Computed values

We ran r²SCAN on SrWN$_{3}$ (P1) and found that its atomic volume is 14 Å^3/atom. When Ru(SO$_{4}$)$_{2}$ (C2/m) is calculated with r2SCAN+rVV10, the atomic volume is 13 Å^3/atom. Experiment gives CdSeO3 (Pnma) a volume of 13.43 Å³/atom (298 K, diffraction). We ran r²SCAN on CdSeO3 (Pnma) and found that its atomic volume is 14 Å^3/atom. When ZrRuGe (Ima2) is calculated with r²SCAN, the atomic volume is 16 Å^3/atom. We ran r2SCAN+rVV10 on PbSb$_{2}$Te$_{4}$ (R$\bar{3}$m) and found that its atomic volume is 33 Å^3/atom. In the lab, Hg3Se2Cl2 (I213) shows a volume of 26.56 Å³/atom (diffraction). When Hg$_{3}$Se$_{2}$Cl$_{2}$ (I2$_{1}$3) is calculated with r2SCAN+rVV10, the atomic volume is 27 Å^3/atom. When Cs$_{2}$Al$_{2}$O(PO$_{4}$)$_{2}$ (P$\bar{1}$) is calculated with r²SCAN, the atomic volume is 17 Å^3/atom. As measured, IrBr3 (C2/m) has a volume of 25.96 Å³/atom (diffraction). When iridium tribromide (C2/m) is calculated with r2SCAN+rVV10, the atomic volume is 26 Å^3/atom. Experiment gives Ga2Se3 (Cc) a volume of 24.56 Å³/atom (diffraction). We ran r2SCAN+rVV10 on orthorhombic Ga2Se3 (Imm2) and found that its atomic volume is 25 Å^3/atom. Measurements on NaS2 (I-42d) find a volume of 22.62 Å³/atom (diffraction). We ran r²SCAN on NaS2 (I-42d) and found that its atomic volume is 23 Å^3/atom. We ran r²SCAN on YbNi$_{2}$Ge$_{2}$ (I4/mmm) and found that its atomic volume is 16 Å^3/atom. We ran r²SCAN on Pb$_{3}$TiO$_{6}$ (Cmc2$_{1}$) and found that its atomic volume is 15 Å^3/atom. When Ta12O29 (C2/m) is calculated with r²SCAN, the atomic volume is 14 Å^3/atom. When Cu2InGaTe4 (I-42m) is calculated with r2SCAN+rVV10, the atomic volume is 28 Å^3/atom. We ran r²SCAN on BaPt(PO$_{4}$)$_{2}$ (C2/m) and found that its atomic volume is 14 Å^3/atom. When D019 Mn$_{3}$Ga (P6$_{3}$/mmc) is calculated with r²SCAN, the atomic volume is 15 Å^3/atom. We ran r²SCAN on NiHf$_{2}$S$_{4}$ (Cm) and found that its atomic volume is 19 Å^3/atom. We ran r2SCAN+rVV10 on GeSb$_{4}$Te$_{4}$ (P$\bar{3}$m1) and found that its atomic volume is 31 Å^3/atom. When Cu2In2Se3S (C2) is calculated with r²SCAN, the atomic volume is 24 Å^3/atom. We ran r²SCAN on Ca$_{6}$AlN$_{5}$ (P6$_{3}$/mcm) and found that its atomic volume is 17 Å^3/atom. We ran r2SCAN+U on nickel(II) molybdate (Cmcm) and found that its atomic volume is 13 Å^3/atom. Experiment gives RbDyO2 (R-3m) a volume of 16.96 Å³/atom (diffraction). We ran r²SCAN on RbDyO2 (R-3m) and found that its atomic volume is 17 Å^3/atom. In experiments on MnS2 (Pa-3), the volume is 18.76 Å³/atom (diffraction). When hauerite (manganese disulphide) is calculated with r²SCAN, the atomic volume is 19 Å^3/atom. We ran r²SCAN on spinel magnesium gallium oxide (Fd$\bar{3}$m) and found that its atomic volume is 10 Å^3/atom. We ran r2SCAN+U on FeTi$_{2}$O$_{2}$(PO$_{4}$)$_{2}$ (P2$_{1}$/c) and found that its atomic volume is 12 Å^3/atom. When double perovskite Ba$_{2}$YOsO$_{6}$ is calculated with r²SCAN, the atomic volume is 15 Å^3/atom. When Lu2ZrO5 (Cmcm) is calculated with r²SCAN, the atomic volume is 15 Å^3/atom. When Ca2YSbO6 (R-3) is calculated with r²SCAN, the atomic volume is 13 Å^3/atom. We ran r²SCAN on YInF$_{6}$ (Fm$\bar{3}$m) and found that its atomic volume is 19 Å^3/atom. When LaInTe$_{2}$ (Amm2) is calculated with r2SCAN+rVV10, the atomic volume is 31 Å^3/atom. We ran r2SCAN+rVV10 on Nb3Cl8 (P-3m1) and found that its atomic volume is 22 Å^3/atom. We ran r2SCAN+rVV10 on Ge$_{2}$Se$_{3}$ (R$\bar{3}$m) and found that its atomic volume is 22 Å^3/atom.